| crystal | space group | system | theory | remark | result | measured |
|---|---|---|---|---|---|---|
| SrPt2CuSi2 | P-3m1 | - | r2SCAN+SOC | - | DOS within ~0.4 eV of E$_{F}$ 0.327 states/eV per atom | - |
| ordered Mg$_{0.25}$Zn$_{0.75}$O | Cmcm | Mg-site Cu, substitution level 1/4 | DFT-HSE06 | - | calculated largest spacing between adjacent energy levels near the Fermi level 2.895 eV; calculated highest occupied to lowest unoccupied eigenvalue gap 2.895 eV; M$_{tot}$ per cell 1 μ_B; largest local magnetic moment (spin contribution) 0.780 μ_B | Mg0.25Zn0.75O (alloy, wurtzite, P63mc): band gap = 3.8 eV (film, 300 K, optical absorption) |
| Hg$_{3}$STe$_{2}$ | Cmc2$_{1}$ | (010) slab, 11.5 Å thick film | DFT (LDA) | doubtful: it includes the strain energy of another functional's geometry | E$_{surf}$ 0.24 J m⁻² | - |
| HfTiCu | P4/mmm | (101) slab, 11.7 Å thick film | DFT-PBEsol | - | E$_{vac}$ − E$_{F}$ 3.40 eV | - |
| ordered Hf$_{0.25}$Zr$_{0.75}$Se$_{2}$ | R$\bar{3}$m | two-dimensional (2D) nanosheet, 1-layer-thick film | rev-vdW-DF2 | - | ionisation energy 5.80 eV | - |
| AgZn2AlO4 | Fmm2 | - | DFT-PBEsol | doubtful: it relaxed to a cell whose proportions differ from the given one's by over 8% | volume 12.1 A^3/atom | - |
| La$_{4}$SbP$_{2}$Se | P2/m | P-site C (site 1 of 2), substitution level 1/8 | DFT-PBEsol | - | energy of substitution 4.05 eV | - |
| Ca2ZrPd9 | P4/mmm | neutral Pd vacancy (site 3 of 4), 24-atom cell, from the pure elements | PET-OMAD-S (machine-learned potential) | doubtful: the cell, or its vacuum, may be too small for this result | formation energy E$_{f}$ 1.12 eV | - |
| MnFe$_{8}$Pt$_{3}$ | Cmmm | - | PBEsol+DMFT | not the ground state | maximum long-time d-shell magnetic moment in the paramagnetic phase 3.223 μ_B; highest instantaneous on-site magnetic moment of the d electrons 3.480 μ_B | - |
| CuCd$_{2}$GaTe$_{4}$ | I$\bar{4}$2m | - | PBEsol+D3 | - | harmonic average of the effective mass of holes over crystal directions 0.119 m_e | - |
| HgMg$_{2}$S$_{2}$Se | P3m1 | - | MACE-MPA-0 (machine-learned potential) | - | volume 25.8 A^3/atom | - |
| HfTi$_{2}$Ni$_{2}$Si$_{3}$ | Pm | neutral Hf antisite on the Ni site (3-fold site), 32-atom simulation cell | HISS | - | DOS within ~0.4 eV of E$_{F}$ 0.443 states/eV per atom | - |